Simulation summary

DFT (r2SCAN) run on ordered Sn0.25Ge0.125Si0.625 (Pm, no. 6) finished: calculated band gap = 0.56 eV
DFT-PBE run on Ba-122 (BaFe2As2), (100)-oriented surface, 7.9 Å film (remark: doubtful) finished: E_vac − EF = 3.10 eV; vs experimental value: BaFe2As2 (122-type iron arsenide, I4/mmm): work function 1.8 eV ((001) face, photoemission spectroscopy)
DFT (r2SCAN) run on ScAlN2 (P4/mmm), (110) surface, 19.3 Å film finished: electron affinity (EA) = 2.32 eV
DFT-PBEsol run on ordered Mg0.8Zn0.2O (C2/m, no. 12), (110)-oriented surface, 5.6 Å film finished: surface formation energy = 2.38 J/m²
DFT-PBE run on TiTaNbC3 (P3m1, no. 156) (remark: doubtful: it includes the strain energy of another functional's geometry) finished: ΔEf = -0.73 eV/atom
revPBE run on Ni3Al5 (P4/mmm) (remark: doubtful: it includes the strain energy of another functional's geometry) finished: ΔEf = -0.41 eV/atom
r2SCAN+D3(BJ) run on SnO2 (P63mc, no. 186), isolated sheet, 5 layers finished: electron effective mass = 0.28 m_e
hybrid DFT (HSE06) run on PbSbAsO6 (P312, no. 149) (remark: doubtful: it includes the strain energy of another functional's geometry) finished: mixing enthalpy with respect to P-31m PbAs2O6 and P-31m PbSb2O6 = 14.50 meV per atom
DFT (r2SCAN) run on CuAuSn (I4/mmm, no. 139), (100)-oriented surface, 8.1 Å film finished: E_vac − EF = 4.40 eV
WC run on Pt2AuAg (C2/m, no. 12) (remark: doubtful) finished: mean carrier speed at the Fermi energy = 6.343 10⁵ m/s
DFT-PBEsol run on ZrTiO4 (P21/m), (010) surface, 3.8 Å film finished: average nearest-neighbor distance = 1.858 Å, height difference between the highest and lowest nuclei in the film = 2.435 Å, minimum interatomic distance = 1.801 Å
DFT (LDA) run on Li4Cl3F (Pm-3m) finished: average volume per atom = 13.9 Å³ per atom
PBE+D3(BJ) run on Pt2STe2Se (P3m1), P substituting for S, 1 in 4 finished: length of lattice vector a = 3.873 Å, c = 9.592 Å, average distance from the dopant site to its 3 nearest neighbors = 2.479 Å, volume change per atom = -0.286 %
DFT-PBE run on YAlGe (Cmcm, no. 63), (010)-oriented surface, 10.3 Å film finished: E_vac − EF = 2.45 eV
PET-OMat-S (machine-learned potential) run on ordered WSe0.5Te1.5 (P3m1, no. 156), neutral Te vacancy defect (site 3 of 3), 24-atom cell, from the pure elements (remark: doubtful: it includes the strain energy of another functional's geometry) finished: defect formation energy = 2.35 eV
DFT-PBE run on NaCl-type LaSe, neutral C in an interstitial position, 32-atom cell, Se-rich finished: defect formation energy = 1.85 eV
HSE06+D3(BJ) run on In2PAs (I-42d), (110) surface, 17.2 Å film finished: electron affinity (EA) = 4.18 eV
DFT (LDA) run on HfSi2N4 (Pm, no. 6), substitutional Ga on the Si site (site 4 of 4), 12.5% Ga (remark: doubtful: the moment doesn't fit the electron count, so bands are partly filled on this k-mesh) finished: total magnetic moment per cell = 0.684 μ_B, maximum site-projected spin moment = 0.126 μ_B
DFT-PBE run on CdS (P-3m1, no. 164), substitutional Sb on the Cd site, 1 in 18 finished: length of lattice vector a = 3.877 Å, c = 6.537 Å, average distance from the dopant site to its 6 nearest neighbors = 2.776 Å, volume change per atom = 1.357 %
DFT-PBEsol run on WMoC (P3m1, no. 156) (remark: without LO-TO splitting) finished: highest phonon wavenumber at q = 0 (without LO–TO splitting) = 637 cm-1
PET-OMat-S (machine-learned potential) run on Pt2Rh (P-3m1, no. 164) finished: average volume per atom = 15.1 Å³ per atom
MACE-MPA-0 (machine-learned potential) run on monoclinic HfO2 finished: average volume per atom = 11.8 Å³ per atom; vs experimental value: volume 11.53 Å³/atom (diffraction)
DFT (LDA) run on orthorhombic NiGe (Pnma, no. 62), (010)-oriented surface, 3.4 Å film finished: E_vac − EF = 5.07 eV
DFT (r2SCAN) run on rutile VO2 (P42/mnm), (001) surface, 4.2 Å film finished: electron affinity (EA) = 4.98 eV
DFT-PBE run on KBiO3 (R-3c, no. 167) finished: calculated band gap = 0.15 eV; vs experimental value: KBiO3 (phase not stated): band gap 2.04 eV
DFT-PBEsol run on ScVB2 (P21/m, no. 11), (010)-oriented surface, 4.6 Å film finished: density of states N(E) averaged over approximately EF ± 0.2 eV = 0.626 states/eV per atom
DFT-PBEsol run on Ge3SSeTe (Cm, no. 8), (010)-oriented surface, 4.0 Å film finished: electron affinity (EA) = 4.15 eV
SevenNet-l3i5 (machine-learned potential) run on AlTaCSi (R3m, no. 160), substitutional Sb on the Si site, 1 in 7 (remark: doubtful: it relaxed to a cell whose proportions differ from the given one's by over 8%) finished: energy of substitution = 0.82 eV
DFT-PBE run on HfVO4 (Cmmm), (010) surface, 6.7 Å film finished: density of states N(E) averaged over approximately EF ± 0.2 eV = 0.299 states/eV per atom, maximum site-projected spin moment = 1.070 μ_B
DFT (r2SCAN) run on Sr4CuCoN4 (C2/m, no. 12), (100)-oriented surface, 6.2 Å film finished: surface formation energy = 0.71 J/m²
DFT-PBE run on CuAlGe2P4 (I-4, no. 82), substitutional Si on the Al site, 1 in 4 finished: length of lattice vector a = 5.473 Å, c = 10.70 Å, average distance from the dopant site to its 4 nearest neighbors = 2.292 Å, volume change per atom = -0.270 %
DFT-PBEsol run on alpha-cristobalite SiO2 (P41212, no. 92), (001)-oriented surface, 7.0 Å film finished: VBM depth below vacuum = 8.10 eV; vs experimental value: SiO2 (amorphous): ionisation energy 9.4 eV